Q: What does DFT (PBE) give for Ti2W in I4/mmm?
A: The volume is 16.7 Å³ per atom.

Q: What does r2SCAN meta-GGA give for MgBi in R-3m?
A: The volume is 29.1 Å³ per atom.

Task: estimate the r2SCAN+U result for 12R-BaFeO3.
Answer: volume 13.1 Å³ per atom
As measured, BaFeO3 (R3m) has a volume of 13.08 Å³/atom (293 K, diffraction).

Q: What does r2SCAN+rVV10 give for K2AgVSe4 in Fddd?
A: The volume is 28.0 Å³ per atom.
In the lab, it shows a volume of 28.67 Å³/atom (diffraction).

Q: What does r2SCAN meta-GGA give for Ca3Ni8Pd in R-3m?
A: The volume is 14.7 Å³ per atom.

Q: What does r2SCAN+rVV10 give for Ca3Bi2Cl12 in P312?
A: The volume is 28.6 Å³ per atom.

Task: estimate the PBE0 result for LiBiZrF8 in I-4.
Answer: volume 13.4 Å³ per atom

Task: estimate the r2SCAN meta-GGA result for Sc2ZrTiN4 in I4/mmm.
Answer: volume 11.0 Å³ per atom

Task: estimate the r2SCAN meta-GGA result for K2Li3InS4 in Ibam.
Answer: volume 22.4 Å³ per atom

Task: estimate the r2SCAN meta-GGA result for BaGa2Si2 in I4/mmm.
Answer: volume 22.5 Å³ per atom

Q: What does r2SCAN meta-GGA give for AcNiGe2 in Cmcm?
A: The volume is 20.7 Å³ per atom.

Q: What does r2SCAN meta-GGA give for IrCu4Zn in Cmmm?
A: The volume is 12.3 Å³ per atom.

Task: estimate the r2SCAN+rVV10 result for PdTl in Pm-3m.
Answer: volume 18.7 Å³ per atom

Task: estimate the r2SCAN meta-GGA result for PbSn(BO3)2 in R-3.
Answer: volume 12.1 Å³ per atom

Task: estimate the DFT (PBEsol) result for BaRh2 in P4332.
Answer: volume 24.4 Å³ per atom

Q: What does r2SCAN meta-GGA give for SrP2N4 in P21?
A: The volume is 12.3 Å³ per atom.

Task: estimate the r2SCAN+rVV10 result for Sr2SiSe4 in P21/m.
Answer: volume 27.5 Å³ per atom

Task: estimate the r2SCAN+rVV10 result for MgHgGeS4 in I-4.
Answer: volume 22.9 Å³ per atom

Q: What does r2SCAN+rVV10 give for Tl2Sn2S3 in C2/c?
A: The volume is 27.3 Å³ per atom.

Q: What does r2SCAN meta-GGA give for monoclinic sodium hexafluoroaluminate?
A: The volume is 11.5 Å³ per atom.
When it is measured, the volume is 11.74 Å³/atom (diffraction).

Q: What does r2SCAN meta-GGA give for RbKBi2O6 in R-3?
A: The volume is 17.7 Å³ per atom.

Task: estimate the r2SCAN meta-GGA result for HfZnPN in R-3m.
Answer: volume 14.9 Å³ per atom

Q: What does r2SCAN meta-GGA give for Au2ZrGa in Fm-3m?
A: The volume is 18.1 Å³ per atom.

Task: estimate the DFT (PBE) result for Sr2Y2Cu13 in R-3m.
Answer: volume 20.2 Å³ per atom